At the PET-OMat-S (machine-learned potential) level, Ga4AsSb2P [Pm] shows a mean atomic volume of 26 Å³ per atom.

According to r²SCAN+rVV10, half-Heusler YNiBi (biaxial ε$_∥$ = +1.5%, (001) plane) has a mean atomic volume of 23 Å³ per atom.

According to SevenNet-0 (machine-learned potential), ZrO2 [C2/m] has a mean atomic volume of 15 Å³ per atom. In the lab, ZrO2 (P21/c) shows a volume of 11.88 Å³/atom (diffraction).

At the LDA level, rhombohedral KAsF$_6$ (potassium hexafluoroarsenate) [R-3] shows a mean atomic volume of 12 Å³ per atom. As measured, KAsF6 (R-3) has a volume of 14.17 Å³/atom (291 K, diffraction).

According to PBE, tetragonal ZrTiS$_4$ [P-4m2] has a mean atomic volume of 20 Å³ per atom.

According to PBE+D3(BJ), zinc-blende CdSe [F-43m] has a mean atomic volume of 28 Å³ per atom. In experiments on CdSe (P63mc), the volume is 28.05 Å³/atom (diffraction).

At the LDA level, tetragonal SnAlS$_2$F [P4/mmm] shows a mean atomic volume of 17 Å³ per atom.

According to PBEsol, Sr5Bi3 [P63/mcm] (-0.75% uniaxial strain along [11-20]) has a mean atomic volume of 37 Å³ per atom.